Ba2SrMgZn2Se6 [C2/m] / SOGGA / volume 26.3 Å³ per atom
CaRuO4 [I41/a], +1% biaxial strain in the (001) plane / MACE-MPA-0 (machine-learned potential) / volume 13.7 Å³ per atom
CdB2SiO6 [R-3] / hybrid DFT (HSE06) / volume 9.1 Å³ per atom
Be4Te3O [P-43m] / DFT (r2SCAN) / volume 17.7 Å³ per atom
In5AlN6 [Pmm2] / DFT (r2SCAN) / volume 14.6 Å³ per atom
SnGe6Si [P3m1], at 1 GPa / DFT-PBEsol / volume 23.5 Å³ per atom
RhPt2Sn [P4/mmm, #123], under uniaxial strain of -2.4% in the [110] direction / hybrid DFT (HSE06) / volume 15.5 Å³ per atom
Sc3CoAl3Ge2 [P-62m], +0.5% biaxial strain in the (10-10) plane / SCAN+rVV10 / volume 16.7 Å³ per atom
Au3Ag2 [C2/m], at 8 GPa / DFT-PBEsol / volume 16.1 Å³ per atom
CuPbGeAs3 [P1, #1] / DFT-PBEsol / volume 24.3 Å³ per atom
InGaAl2N4 [P3m1, #156] / SCAN+rVV10 / volume 11.8 Å³ per atom
Nb3W5 [Im-3m, #229] / rMS-RPBEl / volume 16.4 Å³ per atom
SnMgSe2 [P63mc, #186], under uniaxial strain of -0.8% in the [1-100] direction / rVV10 / volume 29.2 Å³ per atom
ordered Ge0.25Si0.75 [P3m1, #156] / LAK / volume 21.2 Å³ per atom
Ag2HgGeSe3Te [Cm] / hybrid DFT (HSE06) / volume 28.1 Å³ per atom
BaCuO4 [P-1, #2] / DFT-PBEsol / volume 14.1 Å³ per atom
CoBiS [Pmn21, #31], biaxial ε_∥ = +0.75%, (010) plane / r²SCAN+SOC / volume 18.4 Å³ per atom
Sb2Ti4O11 [C2/m, #12] / DFT-PBEsol / volume 12.0 Å³ per atom
Ru7Rh [Cmm2, #35] / TM / volume 13.5 Å³ per atom
Sc3Zn2Ga [P-3m1, #164] / DFT (r2SCAN) / volume 18.5 Å³ per atom
Ag2AlGaS4 [I-4, #82] / WC / volume 21.2 Å³ per atom
TiS [P63/mmc] / DFT (LDA) / volume 14.0 Å³ per atom; vs lab value: volume = 15.18 Å³/atom (diffraction)
B2PAs [I-42d, #122], under uniaxial strain of -1.5% in the [110] direction / DFT (r2SCAN) / volume 12.5 Å³ per atom
4H-ZnS [P63mc] / optPBE-vdW / volume 20.4 Å³ per atom; vs lab value: volume = 19.81 Å³/atom (4-layer polytype, diffraction)
antiperovskite Sc3InN [Pm-3m], -3% uniaxial strain along [111] / DFT (LDA) / volume 16.5 Å³ per atom; vs lab value: unstrained Sc3InN (Pm-3m): volume = 17.60 Å³/atom (diffraction)
Ti2Ru [P-3m1, #164] / r²SCAN+rVV10 / volume 15.1 Å³ per atom
Pd2AuZn3 [P4/mmm, #123], at 2.5 gigapascals / PET-MAD-S 1.6 (machine-learned potential) / volume 14.3 Å³ per atom
K3LaTb2S6 [C2/m, #12] / DFT-PBEsol / volume 26.2 Å³ per atom
ZnSiS3 [R-3] / vdW-DF-C09 / volume 17.3 Å³ per atom
ordered Ta0.5Nb0.5Ni [P4/mmm, #123] / TPSS / volume 14.0 Å³ per atom
Au2CdGeTe4 [I-42m, #121] / HSE12s / volume 31.6 Å³ per atom
CsTlI2 [R3m, #160] / DFT-PBEsol / volume 47.5 Å³ per atom